DFT results

Compound  Space group  Case  observed  Functional  Remark  Result
Hf₂MoPt  P4/mmm  -  -  PBEsol  -  density of states within about 0.2 eV of the Fermi level 0.687 states/eV per atom; mean Fermi velocity 4.122 10⁵ m/s; shear modulus (Hill average) 71.41 GPa; Young's modulus (Hill average) 190.2 GPa; elastic constant C11 285.9 GPa; elastic constant C12 157.3 GPa
C₆H₅FN₂S₂  P2₁/c  -  -  r2SCAN  -  calculated band gap 2.9 eV
NaPbSeF  P4/nmm  -  -  PBEsol  doubtful  hole mass (harmonic mean over directions) 0.951 m_e
alpha-quartz GeO2  P3121  -3% uniaxial strain along [0001]  unstrained GeO2 (P3221): volume 13.53 Å³/atom (diffraction)  r2SCAN  -  volume 13 Å³/atom
Ag₂ZnAsSeS₃  P1  -  -  WC  -  density of states within about 0.4 eV of the Fermi level 0.297 states/eV per atom
Ca₃Al₃Ge₂NbO₁₄  P321  -  -  MACE-MPA-0 (machine-learned potential)  -  formation energy -2.8 eV/atom
Sr₂Nb₂O₇  C2/m  -  -  r2SCAN  -  transverse speed of sound in a polycrystal 2.344 km/s; elastic Debye temperature 301.0 K
PbFCl-type LaSF  -  -  optical gap 3.0 eV (tetragonal, PbFCl type, diffuse reflectance)  HSE06  -  calculated smallest direct gap 2.195 eV
BaNbP₂  R3̄m  -  -  PET-OMat-S (machine-learned potential)  without LO-TO splitting  highest zone-center phonon 329 cm-1
LaMnIn₅  P4/mmm  (100) biaxial strain, ε∥ = +1%, ε⊥ = 0  -  WC  -  density of states within about 0.2 eV of the Fermi level 0.603 states/eV per atom; spin polarisation near the Fermi level -24.89 %; largest spin moment on one atom 3.089 μB
KUCuTe₃  Cmcm  -  -  HSE06  doubtful: it includes the strain energy of another functional's geometry  formation energy -1.1 eV/atom
h-BN  -  -  -  r2SCAN+rVV10  -  electron effective mass 0.54 m_e